We ran r²SCAN on Ba$_4$Si$_3$GeO$_{12}$ in #1 and found that its mean electronic relative permittivity is 2.900 and its long-wavelength refractive index (mean over directions) is 1.703.
When In$_2$SbP in #115 is calculated with HSE12s, the calculated smallest direct gap is 0.361 eV.
When Mg$_5$TaO$_6$ in #12 is calculated with HSE06 (remark: doubtful: a missing or small moment may come from starting with too little spin, or none), the formation energy is -2.23 eV per atom.
We ran LDA+SOC on D019 WCo$_3$ ([0001] axis strained by -3%, remaining dimensions unchanged) and found that its calculated band gap is 0.00 eV.
When Pt3Ga in Pm-3m (on the lattice of Pt3Sn) is calculated with HSE06, the density of states within about 0.2 eV of the Fermi level is 0.636 states/eV per atom and the mean Fermi velocity is 3.887 10⁵ m/s.
When fluorite-type lutetium dihydride ([001]–[110] shear strain: +1.5%) is calculated with HSE06, the lowest optical phonon at the zone centre (negative if imaginary) is 962.5 cm⁻¹.
Measurements on SnS2 (P-3m1) find a thermal conductivity of 3.45 W/(m K) (nanostructure, 16 nm, in the basal plane, 295 K, microfabricated thermoelectric measurement platform). When 4H-SnS2 in P63mc is calculated with rev-vdW-DF2, the mean lattice thermal conductivity at 300 K is 8.929 W/(m K), the lattice thermal conductivity across the c axis at 300 K is 12.45 W/(m K), the lattice thermal conductivity along the c axis at 300 K is 1.889 W/(m K) and the mean lattice thermal conductivity at 300 K with a single isotope of each element is 9.105 W/(m K).
When Sr2PdH4 in I4/mmm (on the lattice of Ca2PdH4) is calculated with PET-MAD-S 1.6 (machine-learned potential), the lowest optical phonon at the zone centre (negative if imaginary) is 119.7 cm⁻¹.
When Ti2WNi in Fm-3m (+0.5% uniaxial strain along [001]) is calculated with LDA, the density of states within about 0.2 eV of the Fermi level is 0.480 states/eV per atom, the mean Fermi velocity is 3.182 10⁵ m/s, the energy relative to the unstrained cell is 0.238 meV/atom and the uniaxial stress, positive in tension is 1.165 GPa.
When RbBrF in #139 is calculated with r²SCAN, the lattice constant a is 4.040 Å, the lattice constant c is 19.65 Å, the density is 3.819 g/cm³, the mean distance to the nearest neighbour is 2.540 Å and the mean distance from Rb to its 5 nearest neighbours is 2.847 Å.
We ran SOGGA11 on Cs$_2$ScAlTe$_4$ in #5 (under biaxial strain of +3% in the (001) plane) (remark: doubtful: it relaxed to a cell whose proportions differ from the given one's by over 8%) and found that its lowest optical phonon at the zone centre (negative if imaginary) is 10.11 cm⁻¹, its mean electronic relative permittivity is 3.217 and its long-wavelength refractive index (mean over directions) is 1.794.
When PtRh$_3$ in #123 is calculated with HISS, the calculated band gap is 0.00 eV.